DFT results

MoTe2 (Pa-3); AM05; density of states N(E) averaged over approximately EF ± 0.4 eV: 0.760 states/eV per atom; spin polarisation near the Fermi level: -35.94 %; maximum local spin moment: 1.657 Bohr magnetons
CuSn4 (Ccce), +2% biaxial strain in the (001) plane; DFT (r2SCAN); computed Eg: 0.00 eV
Cd2HfZrO6 (P4/mmm), on the lattice of Pb2HfZrO6; DFT-PBEsol; computed Eg: 0.00 eV
MoRuN2 (P3m1), at 20 GPa; DFT-PBEsol; atomic volume: 9.3 Å³/atom
Ge2Sb2Te5 (Cm), -2.4% uniaxial strain along [001]; DFT-PBEsol; strain energy per atom: 4.390 meV/atom; applied uniaxial stress (σ > 0 for tension): -1.871 GPa
L10 MnPd (P4/mmm); DFT (r2SCAN) (remark: not the ground state); total magnetic moment per atom: 2.29 μB per atom
SnZnTe2 (P4mm); rev-vdW-DF2; elastic tensor component C44: -4.75 GPa
LiFeGaF6 (P321); PBE+U; maximum local spin moment: 3.790 Bohr magnetons
NbN (P63mc); revTPSS; atomic volume: 13.3 Å³/atom [experimental value: NbN (Fm-3m): volume 10.57 Å³/atom (diffraction)]
ScAl3O6 (R3); rigid-ion Morse (force field); frequency of the lowest Γ-point optical mode (negative values denote imaginary frequencies): 238.7 cm^-1
Zr3Ti5Si8 (Pmm2); DFT (r2SCAN); computed Eg: 0.00 eV
Mn3PtPdNi (Pmm2); DFT-PBEsol (remark: not the ground state); total magnetic moment per atom: 2.20 μB per atom
ScGe2SbTe5 (P3m1); vdW-DF; computed Eg: 0.49 eV
SnPb3Ge4 (P3m1); DFT-PBE; atomic volume: 32.5 Å³/atom
AgZn2GaO4 (P2/m), at 6 GPa; PBE+D3; electron band mass: 0.36 m0
PbHgSeTe (R3m); DFT (LDA); atomic volume: 36.3 Å³/atom
L12 Pt3Ni (Pm-3m); EAM (force field); incompressibility: 265 GPa
Ta5Nb2Ru7 (P4/mmm), +4.5% biaxial strain in the (001) plane, other dimensions held; DFT-PBEsol; mean nearest-neighbour distance: 2.746 Å; shortest Ta–neighbor distance in the first coordination shell: 2.668 Å; largest Ta–ligand distance in the first coordination shell: 3.449 Å
HfSi5C6 (P3m1); r²SCAN+rVV10; atomic volume: 11.2 Å³/atom
Sc2AlN3 (C2/m), C2/m order with 44% unlike pairs; PET-OMAD-S+D3(BJ) (machine-learned potential); E_f: -1.91 eV atom⁻¹
Si5C3Ge2 (I-4m2), +1.2% uniaxial strain along [001]; PET-MAD-S 1.6 (machine-learned potential); atomic volume: 13.8 Å³/atom
TiSiC2 (P63mc), +3% uniaxial strain along [0001]; PBE0; computed smallest direct gap: 2.674 eV
NbMoO4 (C2/m), -1.2% biaxial strain in the (010) plane; DFT (r2SCAN); lattice parameter a: 9.209 Å; b-axis lattice constant: 4.010 Å; c lattice constant: 7.913 Å; ρ_calc: 6.264 g/cm³; mean nearest-neighbour distance: 1.964 Å; shortest Nb–neighbor distance in the first coordination shell: 1.916 Å
Pd3As (I-4), +1% biaxial strain in the (001) plane; DFT-PBE; density of states N(E) averaged over approximately EF ± 0.4 eV: 0.437 states/eV per atom
3R-CuInO2, +2% biaxial strain in the (0001) plane; PET-OMat-S+D3(BJ) (machine-learned potential); atomic volume: 14.3 Å³/atom [experimental value: unstrained CuInO2 (R-3m): volume 13.60 Å³/atom (diffraction)]
AgCuBr2 (R3m); GFN1-xTB (tight binding); electron band mass: 0.51 m0
CaPb5SnGeO2 (Amm2); DFT-PBEsol (remark: doubtful); c lattice constant: 10.25 Å
alpha-GaN; RPBE; atomic volume: 12.2 Å³/atom [experimental value: volume 11.52 Å³/atom (diffraction)]
rock-salt GdS; DFT-PBEsol (remark: not the ground state); atomic volume: 21.1 Å³/atom
In2GaAs2Sb (Imm2), -1.5% biaxial strain in the (001) plane; DFT-PBE; strain energy per atom: 3.149 meV/atom; mean in-plane stress σ∥ (positive = tensile): -1.123 GPa
LaBiIn2O6 (P-3m1), -2.4% biaxial strain in the (0001) plane; DFT-PBEsol; electron band mass: 0.50 m0
α-NiS (P63/mmc); DFT-PBEsol; lattice parameter a: 3.406 Å; c lattice constant: 5.075 Å; ρ_calc: 5.912 g/cm³; mean nearest-neighbour distance: 2.340 Å; shortest S–neighbor distance in the first coordination shell: 2.340 Å; largest S–ligand distance in the first coordination shell: 2.340 Å [experimental value: a = 9.62 Å (β, hexagonal), density 5.5 g/cm³ (NiAs type)]